{"compound": "SbTeS2", "space_group": "P1", "method": "hybrid DFT (HSE06)", "calculated band gap [eV]": 1.12}
{"compound": "lead monoselenide (PbSe)", "space_group": "Cmcm", "method": "r²SCAN+rVV10", "density [g/cm3]": 8.36, "energy above the lowest-energy combination of other phases [meV atom⁻¹]": 35, "cohesion energy [eV atom⁻¹]": 3.54, "observed": "PbSe (Fm-3m): cohesive energy 523 kJ/mol (heats of formation); PbSe (rock salt, Fm-3m): density 8.26 g/cm³"}
{"compound": "GeTe3", "space_group": "P1", "method": "r²SCAN+rVV10", "incompressibility [GPa]": 29}
{"compound": "(021)-oriented ScGeSi surface", "space_group": "Cmcm", "method": "DFT (r2SCAN)", "work function φ [eV]": 4.74}
{"compound": "HfTi6Mn2", "space_group": "C2/m", "method": "DFT (r2SCAN)", "rigidity modulus [GPa]": 62, "Young's modulus E [GPa]": 161}
{"compound": "NiFeS4", "space_group": "P2_1/c", "method": "DFT (r2SCAN)", "net magnetic moment μ [μB/atom]": 0.00}
{"compound": "CrI2Cl", "space_group": "C2/m", "method": "r²SCAN+rVV10", "density [g/cm3]": 4.53, "energy above the lowest-energy combination of other phases [meV atom⁻¹]": 21, "cohesion energy [eV atom⁻¹]": 2.93}
{"compound": "Ta6Nb5Rh", "space_group": "Immm", "method": "DFT (r2SCAN)", "formation energy from the elements [eV atom⁻¹]": -0.12}
{"compound": "La15Ni20BeP20O10", "space_group": "I4/m", "system": "spin polarisation off", "method": "DFT (r2SCAN)", "formation energy from the elements [eV atom⁻¹]": -1.66}
{"compound": "half-Heusler NbCoSb", "system": "interstitial H atom", "method": "DFT (r2SCAN)", "binding energy Eb of one inserted H atom [eV]": -0.10, "change in cell volume induced by one extra hydrogen atom [Å³]": 2.3, "H-induced change in net cell magnetic moment (one atom added) [μ_B]": -3.95}
{"compound": "Mg2SnGeP4", "space_group": "I-4", "system": "Fe on Ge's site", "method": "r²SCAN, against HSE06's band edges", "donor ionisation energy (EC − ED) [eV]": 1.99, "defect acceptor level above the valence band edge [eV]": 0.70, "depth of the deepest CTL from the closest band edge [eV]": 0.70}
{"compound": "ordered ZnTe0.5Se0.5", "space_group": "P-4m2", "method": "r²SCAN+rVV10", "net magnetic moment μ [μB/atom]": 0.00}
{"compound": "Hf2Mn3Ir", "space_group": "R-3m", "system": "(10-17) surface", "method": "DFT (r2SCAN)", "work function φ [eV]": 3.85}
{"compound": "Ta4MoC4", "space_group": "I4/m", "system": "(001) surface", "method": "DFT (r2SCAN)", "r²SCAN ΔE_ads(O) [eV]": -1.30, "r²SCAN ΔE_ads(C) [eV]": 0.46, "carbon adsorption energy minus oxygen adsorption energy with the r2SCAN meta-GGA functional [eV]": 1.75}
{"compound": "A-gadolinium sesquioxide", "method": "an estimate of Ce³⁺'s light (PBEsol ΔSCF and a learned potential's force constants)", "estimated Ce³⁺ Stokes shift [eV]": 0.10, "estimated bandwidth of each component of the Ce³⁺ emission doublet at 300 K [meV]": 134}
{"compound": "luzonite-type InGa3P4", "space_group": "P-43m", "method": "hybrid DFT (HSE06)", "formation energy from the elements [eV atom⁻¹]": -0.45}
{"compound": "wurtzite MnO", "space_group": "P63mc", "system": "(10-10) surface", "method": "r²SCAN+U", "E_ads(H2O) on a metal or metalloid ion [eV]": -1.10, "E_ads(CO) on a metal or metalloid ion [eV]": -0.51, "cation-site adsorption energy of CO relative to that of H2O [eV]": 0.59}
{"compound": "gamma-magnesium orthogermanate", "method": "G0W0@r²SCAN", "calculated G₀W₀ quasiparticle band gap [eV]": 6.56, "observed": "Mg2GeO4 (spinel, Fd-3m): optical gap 5.1 eV (film, spectroscopic ellipsometry)"}
{"compound": "calcium carbodiimide (CaCN2)", "space_group": "R-3m", "method": "the study of doping limits (r²SCAN, against HSE06's band edges)", "p-type doping limit above the VBM [eV]": 0.97, "n-type pinning energy below the CBM [eV]": 0.00}
{"compound": "(001)-oriented Mn2Fe4Ga2H surface", "space_group": "P4/mmm", "method": "RPBE", "E_ads(O) from RPBE [eV]": -0.65, "ΔE_ads(CO) at the RPBE level [eV]": -1.28, "DFT-RPBE adsorption energy of atomic oxygen minus that of CO [eV]": 0.63}
{"compound": "ordered GaSb0.5P0.5", "space_group": "I-42d", "method": "HSE06+D3", "net magnetic moment μ [μB/atom]": 0.00}
{"compound": "Cu2BeSnSe4", "space_group": "I-4", "method": "HSE06+D3", "formation energy from the elements [eV atom⁻¹]": -0.50}
{"compound": "ScZr4N", "space_group": "C2/c", "system": "(100) surface", "method": "DFT (r2SCAN)", "work function φ [eV]": 3.48}
{"compound": "(010)-oriented TlPb2Se3 surface", "space_group": "Immm", "method": "RPBE", "remark": "relaxed again to a volume 10% larger than its try's", "ΔE_ads(CO) at the RPBE level [eV]": -0.03}
{"compound": "Al32C16OSe8S7", "space_group": "I-4", "method": "r²SCANh", "formation energy from the elements [eV atom⁻¹]": -0.68}
{"compound": "BiInS2", "space_group": "P2_1/m", "method": "hybrid DFT (HSE06)", "formation energy from the elements [eV atom⁻¹]": -0.48}
{"compound": "(111)-oriented VNi2Ir surface", "space_group": "P4/mmm", "method": "RPA, on RPBE's structures", "E_ads^RPA(CO) [eV]": -1.40}
{"compound": "Sc17HfB36", "space_group": "R-3m", "method": "DFT (r2SCAN)", "formation energy from the elements [eV atom⁻¹]": -0.91}
{"compound": "Sr15BiGe16O48", "space_group": "I4mm", "method": "DFT (r2SCAN)", "rigidity modulus [GPa]": 124, "Young's modulus E [GPa]": 303}
{"compound": "FeSbTe", "space_group": "P2_1/c", "method": "r²SCAN+rVV10", "formation energy from the elements [eV atom⁻¹]": -0.01}
{"compound": "Sc2SbS", "space_group": "R-3m", "method": "r²SCAN+rVV10", "rigidity modulus [GPa]": 55, "Young's modulus E [GPa]": 135}
{"compound": "YRuSn2", "space_group": "Cmcm", "method": "DFT (r2SCAN)", "net magnetic moment μ [μB/atom]": 0.00}